How well do first-principles methods describe C7H11N3O3 (P-1)?

Volume
- calculated, r2SCAN+rVV10: 8.56 Å³/atom
- measured: 9.30 Å³/atom (293 K, diffraction)
- measured: 9.16 Å³/atom (120 K, diffraction)